DFT results

Q: What does r²SCAN+D3(BJ) give for the (010) surface of BaSe2 (space group C2/c) (9.6 Å film)?
A: The IP is 4.45 eV.

Q: What does DFT (PBEsol) give for a neutral Co-on-Si antisite (next to 7 Co, 3 Ge and 3 Si) in Co2GeSi (space group P21, No. 4) (supercell size: 32 atoms) (remark: doubtful: the moment doesn't fit the electron count, so bands are partly filled on this k-mesh)?
A: The computed gap between the highest occupied and lowest unoccupied levels is 0.000 eV.

Task: estimate the PBE+D3(BJ) result for a 2D sheet of Sb4Se3Te3 (space group Cm, No. 8) (1L).
Answer: average electron effective mass 0.11 m_e

Q: What does PET-MAD-S 1.6 (machine-learned potential) give for HfTiSi4 (hafnium titanium silicide) (space group F222, No. 22)?
A: The wavenumber of the lowest-lying optical phonon at the Brillouin zone centre (negative if imaginary) is 154.7 cm^-1.

Task: estimate the MACE-MPA-0 (machine-learned potential) result for the (11-20) surface of CaZn2Sb2 (space group P-3m1) (6.7 Å film).
Answer: surface formation energy 0.49 J/m²

Q: What does DFT (PBE) give for a W atom occupying a Ga lattice site in wurtzite GaN (space group P63mc, No. 186) (+0.75% biaxial strain in the (0001) plane, 1/18 doping) (remark: doubtful: the moment doesn't fit the electron count, so bands are partly filled on this k-mesh)?
A: The total magnetic moment per cell is 1.969 Bohr magnetons and the maximum local spin moment is 0.733 Bohr magnetons.

Q: What does DFT (PBE) give for a (11-20)-oriented surface of SrCuP (strontium copper phosphide) (space group P63/mmc, No. 194) (6.2 Å thick)?
A: The IP is 3.71 eV.

Task: estimate the DFT (PBEsol) result for a Ti atom occupying a Sc lattice site (site 3 of 3) in ScAlN2 (scandium aluminum nitride) (space group Cm, No. 8) (on 1 of 6 sublattice sites) (remark: doubtful: it includes the strain energy of another functional's geometry).
Answer: substitutional energy 1.25 eV

Q: What does DFT (PBEsol) give for a (100)-oriented In2AlSb2As surface (space group Imm2, No. 44) (4.4 Å thick)?
A: The electron affinity χ is 3.77 eV.

Task: estimate the DFT (PBEsol) result for InAlAsP (space group Cm).
Answer: V/N 24.0 Å³/atom

Task: estimate the DFT (PBEsol) result for a (111)-oriented surface of SrBi3 intermetallic (space group Pm-3m, No. 221) (8.6 Å thick).
Answer: N(E) within ~0.2 eV of EF 0.615 states/eV per atom

Q: What does DFT (PBEsol) give for a (100)-oriented surface of FePdNi2 intermetallic (space group I4/mmm, No. 139) (5.4 Å thick)?
A: The avg. NN distance rNN is 2.495 Å, the slab thickness d between the centres of the outermost atoms is 3.748 Å and the smallest interatomic separation is 2.462 Å.

Task: estimate the PET-MAD-S 1.6 (machine-learned potential) result for KRb2Bi intermetallic (space group F-43m, No. 216).
Answer: G_VRH 4.94 GPa, VRH-averaged elastic modulus E 13.02 GPa, frequency of the highest optical mode at Γ in the computed cell 101.6 cm^-1 and νH 0.317

Task: estimate the DFT (LDA) result for a 2D sheet of alpha-GeSe (space group Pnma, No. 62) (N = 2 layers).
Answer: IP 4.43 eV
In experiments on GeSe (orthorhombic layered, Pnma), the ionisation energy is 5.48 eV (XPS).

Task: estimate the DFT (LDA) result for a Br atom occupying a S lattice site in In4Se3S (space group P3m1, No. 156) (on 1 of 4 sublattice sites) (remark: doubtful: the moment doesn't fit the electron count, so bands are partly filled on this k-mesh).
Answer: total magnetic moment per cell 0.549 Bohr magnetons and maximum local spin moment 0.074 Bohr magnetons

Q: What does DFT (PBE) give for a (0001)-oriented β-Sn3N4 surface (space group P63/m, No. 176) (8.6 Å thick)?
A: The IP is 5.72 eV.
As measured, Sn3N4 (Fd-3m) has an ionisation energy of 5.9 eV (film).

Q: What does PBEsol+D3 give for a 2D sheet of InTe (indium telluride) (space group P63/mmc, No. 194) (N = 3 layers)?
A: The computed band gap Eg is 0.67 eV.
In experiments on InTe (P63/mmc), the band gap is 2.1 eV (film, 1 layer, scanning tunnelling spectroscopy).

Task: estimate the DFT (PBE) result for CdHgS2 (cadmium mercury sulfide) (space group P3m1, No. 156).
Answer: V/N 26.9 Å³/atom

Q: What does DFT (PBE) give for a (11-20)-oriented Ga3SbAs2 surface (space group P3m1, No. 156) (8.4 Å thick)?
A: The IP is 4.78 eV.

Task: estimate the DFT (LDA) result for a sheet of Si3C5 (space group Cm) (1 layer).
Answer: cleavage energy Ecl 0.25 J/m²

Task: estimate the HSE06+D3(BJ)-ATM result for Ca4Hf3ZrS12 (calcium hafnium zirconium sulfide) (space group Pm, No. 6).
Answer: computed widest band gap in the vicinity of the Fermi level 1.327 eV and computed gap between the highest occupied and lowest unoccupied levels 1.327 eV

Task: estimate the optB88-vdW result for a neutral Ta vacancy in TaMoS4 (space group P-6m2) (under +1% of biaxial strain in the (0001) plane, 24-atom cell, from the pure elements) (remark: doubtful: it includes the strain energy of another functional's geometry).
Answer: E_f 5.14 eV

Task: estimate the optB88-vdW result for a La atom occupying a Ba lattice site in Ba3P (barium phosphide) (space group P-31m, No. 162) (on 1 of 18 sublattice sites) (remark: doubtful: it includes the strain energy of another functional's geometry).
Answer: substitutional energy 0.44 eV

Q: What does PET-OMat-S (machine-learned potential) give for a (110)-oriented surface of ZrVC2 (zirconium vanadium carbide) (space group P4/mmm, No. 123) (4.4 Å thick)?
A: The surface formation energy is 1.12 J/m².

Task: estimate the DFT (LDA) result for rock-salt WC.
Answer: N(E) within ~0.4 eV of EF 0.513 states/eV per atom

Q: What does DFT (PBE) give for a neutral missing C atom (site 1 of 3) in a sheet of PbSi3C3Sn (supercell size: 32 atoms) (remark: doubtful)?
A: The N(E) within ~0.4 eV of EF is 0.112 states/eV per atom.

Q: What does DFT (PBEsol) give for a neutral Cu interstitial in Ag10SbPS8 (space group Cm, No. 8) (supercell size: 40 atoms) (remark: doubtful: the moment doesn't fit the electron count, so bands are partly filled on this k-mesh)?
A: The total magnetic moment per cell is 0.742 Bohr magnetons and the maximum local spin moment is 0.074 Bohr magnetons.

Q: What does DFT (PBE) give for fcc Fe (space group Fm-3m)?
A: The net magnetization is 1.05 Bohr magnetons per atom.
Experiment gives Fe (fcc, Fm-3m) a saturation moment per atom of 2.5 μB (film, metastable fcc, epitaxial, high-spin, lattice constant 3.65 A).

Task: estimate the revPBE result for a (100)-oriented surface of CoB (cobalt boride) (space group Pnma, No. 62) (10.2 Å thick) (remark: doubtful: it includes the strain energy of another functional's geometry).
Answer: surface formation energy 2.83 J/m²

Q: What does revTPSS give for the (100) surface of In5P2As2Sb (space group I-4m2) (6.4 Å film) (remark: doubtful: it includes the strain energy of another functional's geometry)?
A: The surface formation energy is 0.50 J/m².

Q: What does DFT (LDA) give for an As atom occupying a Si lattice site (site 3 of 4) in Sn2GeSi2 (space group Imm2, No. 44) (12.5% As substitution)?
A: The N(E) within ~0.4 eV of EF is 0.178 states/eV per atom.

Q: What does PBE+D3 give for the (100) surface of CuGaS2 (space group Pmn21) (3.8 Å film)?
A: The electron affinity χ is 4.05 eV.